## IrO2 (space group P42/mnm), Al substituting for Ir, 1 in 8
PBEsol results
ΔE_sub: -5.56 eV

## Mo3S5Se (space group Cm), Cl substituting for S (site 3 of 5), 20% Cl
LDA results
remark: doubtful
total magnetization of the cell: 0.000 Bohr magnetons
largest single-site spin moment (m_max): 0.000 Bohr magnetons

## rhombohedral LiFe6Ge4 (space group R-3m, no. 166)
MACE-MPA-0 (machine-learned potential) results
cell volume per atom: 13.0 A^3/atom
lab value: volume 13.13 Å³/atom (diffraction)

## CoPd (space group Pmmn), (100) surface, 5.3 Å film
LDA results
calculated band-gap energy: 0.00 eV
lab value: bulk Pd0.5Co0.5 (alloy): band gap 0 eV (metallic, no gap)

## Sn2GeTe6, 2D sheet
PBE+D3(BJ) results
WF: 5.08 eV

## trigonal NiCuAl(11-20) slab (space group P3m1, no. 156), 5.3 Å thick
EAM (force field) results
surface energy γ: 1.51 J/m²

## trigonal ordered Ga0.5Al0.5As0.5Sb0.5 (space group P3m1, no. 156), neutral Al-site vacancy, (0001) biaxial strain ε = -2% (indexed on the ordered crystal's axes), 36 atoms per cell
LDA results
mean outward relaxation of the nearest neighbours around the defect: -0.328 Å
largest atomic shift in the host crystal: 0.456 Å

## In2SbBi (space group P4mm), Sn substituting for Sb, 25% Sn
BLYP results
N(E) within ~0.4 eV of EF: 0.419 states/eV per atom